Benchmark for Ba4GeAs4 (P-43n)

Density. Experiment gives 5.04 g/cm³ (single crystal, measured density). Calculations give 5.09 g/cm³ with r2SCAN+rVV10, 5.01 g/cm³ with DFT (r2SCAN) and 5.02 g/cm³ with hybrid DFT (HSE06).

Volume. Experiment gives 33.56 Å³/atom (diffraction). Calculations give 33.87 Å³/atom with hybrid DFT (HSE06), 33.97 Å³/atom with DFT (r2SCAN) and 33.4 Å³/atom with r2SCAN+rVV10.